DFT results

ordered PbZr0.75Ti0.25O3 (I4mm) by r2SCANh -> density ρ 7.90 g/cm3, energy relative to the most stable decomposition products 45 meV/atom
Co4 Si7 Zr4 (I4/mmm), (211) surface, no spin by DFT-r2SCAN -> electron work function 3.97 eV
Na6 O1 Te2 (P-3m1), ion: Na, by: vacancy, directions: 1 by a search for hops corrected in HSE06 (with a learned potential, which alone relaxed some or all structures) -> HSE06 migration energy for vacancy-mediated Na diffusion along the most favorable pathway 0.10 eV
strontium hydroxyfluoride (Sr(OH)F) (Pmn21) by diffusion Monte Carlo on cohesion (with LDA's fixed nodes, against r2SCAN) -> DMC correction to the cohesive energy -0.05 eV atom⁻¹
chalcopyrite ZnGeSb2 (I-42d) by DFT-r2SCAN -> shear modulus of elasticity 32 GPa, E 79.9 GPa
P4 Ru1 Si4 (P1) by DFT-HSE06 -> calculated energy band gap 2.23 eV; vs lab value: band gap 1.9 eV (powder, diffuse reflectance)
Y2Fe5Ni3B2 (P6mm), (0001) surface by DFT-r2SCAN -> surface formation energy 2.13 J m⁻²
Ag1 As2 In3 Te2 (P-4m2) by DFT-HSE06 -> calculated E_g^dir 0.42 eV